{"compound": "γ-glycine (C2H5NO2)", "space_group": "P3_1", "system": "4 GPa", "method": "rVV10", "theoretical band-gap energy [eV]": 4.74, "experiment": "C2H5NO2 (P31) at ambient pressure: optical gap = 4.86 eV (UV-vis transmission)"}
{"compound": "Ir5Sn2", "space_group": "P4/mmm", "method": "HSE06", "theoretical band-gap energy [eV]": 0.00}
{"compound": "BaCrF6", "space_group": "R-3m", "system": "nonmagnetic calculation", "method": "r2SCAN", "cell length a [Å]": 7.343, "c [Å]": 7.082, "ρ_calc [g/cm^3]": 4.569, "mean nearest-neighbor separation [Å]": 1.947, "experiment": "BaCrF6 (R-3m): a = 7.328, c = 7.137 Å (diffraction)"}
{"compound": "C6H11NO5", "space_group": "P1", "system": "4 GPa", "method": "MS2", "theoretical band-gap energy [eV]": 5.17}
{"compound": "AuRhO2", "space_group": "R-3m", "system": "+3.6% shear, axes [1-100] and [0001]", "method": "SCAN0", "optical transition energy (median) [eV]": 6.051}
{"compound": "Pt4Cu5Al3", "space_group": "P3m1", "system": "with the lattice vectors of Ag4Cu5Al3", "method": "r2SCAN", "theoretical band-gap energy [eV]": 0.00}
{"compound": "MgZn4STe4", "space_group": "I-4m2", "system": "+1.5% uniaxial strain along [110]", "method": "HSE06", "theoretical band-gap energy [eV]": 2.19}
{"compound": "InS", "space_group": "Fm-3m", "system": "1.5 GPa", "method": "SG4", "density of states within about 0.2 eV of the Fermi energy [states/eV per atom]": 0.474, "⟨v_F⟩ [10⁵ m/s]": 8.133}
{"compound": "Bi3SbS3Te3", "space_group": "Pm", "method": "r2SCAN+rVV10", "V/N [A^3/atom]": 30.1}
{"compound": "Ta5BSn3", "space_group": "P63/mcm", "method": "r2SCAN", "V/N [A^3/atom]": 17.5}
{"compound": "CSi3", "space_group": "P-4m2", "method": "r2SCAN", "V/N [A^3/atom]": 14.7}
{"compound": "Ni5Si", "space_group": "C2/m", "method": "r2SCAN", "density of states within about 0.2 eV of the Fermi energy [states/eV per atom]": 0.894, "near-E_F spin polarization [%]": -51.70, "maximum atom-resolved spin moment [μ_B]": 0.426}